First-principles data

When Nb₄CN₃ (P-3m1) is calculated with HSE06, the calculated band-gap energy is 0.00 eV.
We ran HSE06+D3(BJ) on CdAl2S4 (R-3m) and found that its calculated band-gap energy is 2.40 eV. Experiment gives CdAl2S4 (I-4) an optical gap of 3.94 eV (assuming a direct transition, at 85 K, from optical transmittance and reflectance, on a single crystal).
We ran HISS+SOC on Ag₄LiI₅ (R-3m) and found that its calculated band-gap energy is 2.35 eV.
We ran r2SCAN on MgSnPbTe₃ (Imm2) and found that its calculated band-gap energy is 0.30 eV.